Simulation summary

With LDA, we obtain for wurtzite boron nitride a mean atomic volume of 5.8 Å^3/atom. When BN (F-43m) is measured, the volume is 5.91 Å³/atom (diffraction).
With PBE, we obtain for ordered Na$_{0.25}$Li$_{0.75}$I [Pm$\bar{3}$m] a static k value of 55.2.
Calculations on HfPtSi [F$\bar{4}$3m] (biaxially strained by -0.75% in the (111) plane) with PBE yield a computed lowest direct band-gap energy E$_{dir}$ of 2.119 eV.
With PBEsol, we obtain for AlPO4 [I-4] (at 12 GPa) a wavenumber of the lowest-lying optical phonon at the Brillouin zone centre (negative if imaginary) of 210.2 cm-1, a mean κ$_{lat}$ (T = 300 K) of 14.33 W/(m·K), a basal-plane (⊥ c) lattice thermal conductivity at T = 300 K of 11.54 W/(m·K), a c-axis component of the lattice thermal conductivity tensor at 300 K of 19.90 W/(m·K) and a lattice thermal conductivity (κ$_{xx}$ + κ$_{yy}$ + κ$_{zz}$)/3 at 300 K with one isotope per element of 14.34 W/(m·K).